In the lab, Li2SrSnS4 (I-42m) shows a band gap of 3.1 eV (powder, optical absorption edge). According to HSE, tetragonal Li2SrSnS4 (lithium strontium tin sulfide) [I-42m, #121] has a computed bandgap of 3.64 eV.